{"compound": "B2TiW(110)", "space_group": "No. 38", "system": "5.5 Å film", "method": "PET-MAD-S 1.6 (machine-learned potential)", "surface energy [J m⁻²]": 3.4}
{"compound": "YScN2", "space_group": "Pmm2", "system": "neutral Sc vacancy (site 2 of 4), 32-atom cell", "method": "PBEsol", "remark": "doubtful", "total spin moment m_s of the cell [μ_B]": 0.368, "largest local spin magnetic moment μ_spin [μ_B]": 0.069}
{"compound": "wurtzite TeZn", "space_group": "No. 186", "system": "Au incorporated on the Zn sublattice, 1 in 18", "method": "r²SCAN+SOC", "remark": "doubtful: it includes the strain energy of another functional's geometry", "substitution energy E_sub [eV]": 1.5}
{"compound": "Ag3AuIn2Ni6", "space_group": "No. 156", "method": "LAK", "calculated band gap E_g [eV]": 0.0}
{"compound": "Br12Cs4PbSn3", "space_group": "No. 87", "method": "mBEEF", "calculated band gap E_g [eV]": 1.3}
{"compound": "AsC2Hf4Te", "space_group": "No. 187", "method": "PBEsol", "formation energy [eV/atom]": -1.0}
{"compound": "L10 FeNi", "space_group": "No. 123", "method": "EAM (force field)", "atomic volume [Å³/atom]": 11, "experimental value": "volume = 11.49 Å³/atom (diffraction)"}
{"compound": "Mo2PdV3(110)", "space_group": "No. 123", "system": "8.7 Å film", "method": "SOGGA", "remark": "doubtful: it includes the strain energy of another functional's geometry", "surface energy [J m⁻²]": 2.7}